First-principles data

ReS₆W (space group P4/mmm, No. 123)
functional: DFT (r2SCAN)
remark: doubtful: it includes the strain energy of another functional's geometry
formation energy per atom: 0.16 eV atom⁻¹

ordered Cs₀.₅Li₀.₅TaO₃ (space group Amm2, No. 38)
functional: DFT (PBE)
formation energy per atom: -2.52 eV atom⁻¹

KNaSbNbO6 (space group Pmmm)
functional: DFT (PBE)
formation energy per atom: -2.04 eV atom⁻¹

BO₄Sb (space group I4̄, No. 82)
functional: DFT-LDA
formation energy per atom: -1.72 eV atom⁻¹

BaSrNI (space group R3m)
functional: DFT (PBE)
formation energy per atom: -1.38 eV atom⁻¹

CsGaSeTe (space group Pmm2)
functional: DFT (PBE)
formation energy per atom: -0.63 eV atom⁻¹

Ru6CN2 (space group P312)
functional: DFT (r2SCAN)
remark: doubtful: it includes the strain energy of another functional's geometry
formation energy per atom: 0.35 eV atom⁻¹

Rb2InScF6 (space group Fm-3m)
functional: DFT (PBEsol)
formation energy per atom: -3.03 eV atom⁻¹

N₃NbTa₂ (space group P6̄, No. 174)
functional: DFT (PBEsol)
formation energy per atom: -1.37 eV atom⁻¹

CrMoN₂ (space group P4/mmm, No. 123)
functional: DFT-LDA
remark: doubtful: it includes the strain energy of another functional's geometry
formation energy per atom: -0.51 eV atom⁻¹

ordered In₀.₅Ga₁.₅SbN₃ (space group P31m, No. 157)
functional: PET-OMat-S (machine-learned potential)
formation energy per atom: 0.11 eV atom⁻¹

AlGeNd (space group I4₁md, No. 109)
functional: DFT (PBE)
formation energy per atom: -0.65 eV atom⁻¹

MoWN2 (space group P3m1)
functional: SevenNet-0 (machine-learned potential)
formation energy per atom: -0.37 eV atom⁻¹

ordered Ta₀.₄Nb₀.₆N (space group R3̄m, No. 166)
functional: PET-MAD-S 1.6 (machine-learned potential)
formation energy per atom: -1.08 eV atom⁻¹

BiSbSe3, sheet
functional: SCAN
remark: doubtful: it includes the strain energy of another functional's geometry
formation energy per atom: -0.25 eV atom⁻¹

TiSiS4 (space group P-4m2)
functional: SevenNet-l3i5+D3(BJ) (machine-learned potential)
formation energy per atom: -0.88 eV atom⁻¹

As₄GaIn₅PSb (space group Pm, No. 6)
functional: PET-OMat-S (machine-learned potential)
formation energy per atom: -0.19 eV atom⁻¹

Cd₂NbO₆Y (space group Fm3̄m, No. 225)
functional: DFT-LDA
formation energy per atom: -2.13 eV atom⁻¹

ordered Ge₀.₅Si₀.₅O₂ (space group P2₁, No. 4)
functional: DFT (PBE)
formation energy per atom: -2.20 eV atom⁻¹

awaruite (FeNi₃)
functional: DFT (PBE)
formation energy per atom: -0.09 eV atom⁻¹

CsSbNb2O7 (space group P4/mmm)
functional: DFT (PBEsol)
formation energy per atom: -2.20 eV atom⁻¹

Mo₂NbPtS₈ (space group P6̄m2, No. 187)
functional: PET-OMat-S (machine-learned potential)
remark: doubtful: it includes the strain energy of another functional's geometry
formation energy per atom: -0.60 eV atom⁻¹

CuGdLaO₄ (space group Cmmm, No. 65)
functional: DFT (PBEsol)
formation energy per atom: -2.69 eV atom⁻¹

CrB-type CaSi (space group Cmcm)
functional: MACE-MPA-0 (machine-learned potential)
formation energy per atom: -0.55 eV atom⁻¹
lab value: formation enthalpy -99.21 kJ/mol (powder, 298 K, Knudsen effusion mass spectrometry and microbalance)

ordered AgCl₀.₅I₀.₅ (space group R3̄m, No. 166)
functional: PET-OMat-S (machine-learned potential)
formation energy per atom: -0.41 eV atom⁻¹

ordered Ba₀.₅Sr₀.₅TiO₃ (space group P4mm, No. 99)
functional: PW91
formation energy per atom: -3.40 eV atom⁻¹

KLaO₆Ru₂ (space group Imm2, No. 44)
functional: DFT (r2SCAN)
formation energy per atom: -1.96 eV atom⁻¹

rock-salt ZnTe (space group Fm-3m)
functional: PET-MAD-S 1.6 (machine-learned potential)
formation energy per atom: -0.26 eV atom⁻¹
lab value: ZnTe (zincblende, F-43m): formation enthalpy -120.5 kJ/mol, or -0.6244 eV/atom (298 K)

CoGeMo (space group P6̄2m, No. 189)
functional: DFT (r2SCAN)
remark: doubtful: it includes the strain energy of another functional's geometry
formation energy per atom: -0.08 eV atom⁻¹

CaIrO3-type Ga₂O₃ (space group Cmcm, No. 63)
functional: revPBE
remark: doubtful: it includes the strain energy of another functional's geometry
formation energy per atom: -1.37 eV atom⁻¹
lab value: Ga2O3 (C2/m): formation enthalpy -1080 kJ/mol, or -2.24 eV/atom (298 K)

HgPtSeTe (space group P4/mmm, No. 123)
functional: PET-OMAD-S (machine-learned potential)
formation energy per atom: -0.02 eV atom⁻¹

As₃Ga₂In₄Sb₃ (space group Cm, No. 8)
functional: DFT (PBEsol)
formation energy per atom: -0.12 eV atom⁻¹